Simulation summary

Compound, Space group, System, Method, Result, expt.
AlTiN2(11-20) slab, R-3m, 5.8 Å thick film, MACE-MPA-0 (machine-learned potential), surface energy 2.2 J/m2, -
Rh, -, "(0001) film, about 13 Å thick, with Ru for the outermost Rh", PBEsol, mean distance to the nearest neighbour 2.625 Å; height between the outermost atoms 10.81 Å; distance from a replaced site to the nearest atom of the rest of the film 2.599 Å, -
Cu2CaAs2(11-20) slab, P-3m1, 6.0 Å thick film, HSE06, computed band gap 0.0 eV, -
CuBa2TeO6, I4/mmm, -, r2SCANh, computed widest gap near the Fermi level 1.760 eV; computed gap between filled and empty levels 1.760 eV; largest spin moment on one atom 0.761 μB, -
TiZr2HfN4, P-6m2, -, MACE-MPA-0 (machine-learned potential), formation energy -1.7 eV/atom, -
AlCoLa(010) slab, P2_1/c, 8.8 Å thick film, HSE06, density of states within about 0.2 eV of the Fermi level 0.432 states/eV per atom, -
FeSi-type AlPt, -, "Mg_{Al}, 6.25% Mg doping", r2SCAN, lattice constant a 4.888 Å; mean distance from the doped site to its 7 nearest neighbours 2.674 Å; change in volume per atom 0.598 %, -
Ba2In2O5, Pmm2, -, r2SCANh, computed widest gap near the Fermi level 1.687 eV; computed gap between filled and empty levels 1.687 eV, "Ba2In2O5 (Ima2): optical gap 2.94 eV (at an unstated temperature, by diffuse reflectance spectroscopy, on a polycrystal)"